Simulation summary

crystal; symmetry; system; functional; remark; result; experiment
Y3Lu5O4; C2; -; r2SCAN; without LO-TO splitting; highest Γ-point phonon frequency 398 1/cm; -
WMo₅; P3̄m1, no. 164; -; PBEsol; -; V/N 15 Å³ per atom; -
FeCuP; P4/nmm, no. 129; -; HSE06; -; calculated E_gap 0.0 eV; -
Zr₃NbC₂N₂; P6̄m2, no. 187; -; HSE06; -; mean density of states in a window of roughly ±0.2 eV centred on EF 0.318 states/eV per atom; -
Ni₃Ag; Pm3̄m, no. 221; -; PBEsol; -; formation energy per atom 0.2 eV atom⁻¹; -
Ti₃WAl₄; C2/m, no. 12; -; LDA; -; formation energy per atom -0.3 eV atom⁻¹; -
CsRbZn2I6; Cm; -; LDA; doubtful: it relaxed to a cell whose proportions differ from the given one's by over 8%; average electron effective mass 0.27 m₀; -
rhombohedral BaBiO₃; -; -0.8% uniaxial strain along [0001]; optB88-vdW; -; V/N 17 Å³ per atom; unstrained BaBiO3 (R-3): volume 16.52 Å³/atom (diffraction)
Ba₂P; I4/mmm, no. 139; -; r2SCAN; -; "mean density of states in a window of roughly ±0.2 eV centred on EF 0.550 states/eV per atom; shear modulus (VRH average) 16.61 GPa; Young's modulus (Voigt–Reuss–Hill average) 41.79 GPa; elastic constant C11 49.72 GPa; elastic constant C12 7.61 GPa; elastic constant C13 19.35 GPa"; -
Ag₂CdSnSe₂Te₂; Fmm2, no. 42; -; r2SCAN; -; lowest Γ-point phonon frequency excluding acoustic modes (imaginary reported as negative) 24.61 1/cm; -
ScAgIn₂; Fm3̄m, no. 225; -; HSE03; -; "shear modulus (VRH average) 18.77 GPa; Young's modulus (Voigt–Reuss–Hill average) 51.36 GPa; elastic constant C11 86.09 GPa; elastic constant C12 54.65 GPa; elastic constant C44 21.12 GPa; ν (Hill average) 0.369"; -
TiMo₃S₆Te₂; P3m1, no. 156; -; r2SCAN+D3(BJ)+SOC; -; mean density of states in a window of roughly ±0.4 eV centred on EF 0.174 states/eV per atom; -
Ti₄Ni₄In₂BiSb; I4̄, no. 82; -1.5% biaxial strain in the (001) plane; HSEsol; -; lowest Γ-point phonon frequency excluding acoustic modes (imaginary reported as negative) 96.70 1/cm; -
LaYAuPd; F4̄3m, no. 216; -; PBEsol; -; ΘD (elastic) 148.8 K; -
ordered Mo₀.₇₅W₀.₂₅O₃; Cm, no. 8; at 6 GPa; DD-r2SCANH; -; calculated E_gap 2.8 eV; -
ordered Si₀.₁₂₅Ge₀.₈₇₅; P3m1, no. 156; -; HISS+SOC; -; calculated minimum direct energy gap 0.877 eV; -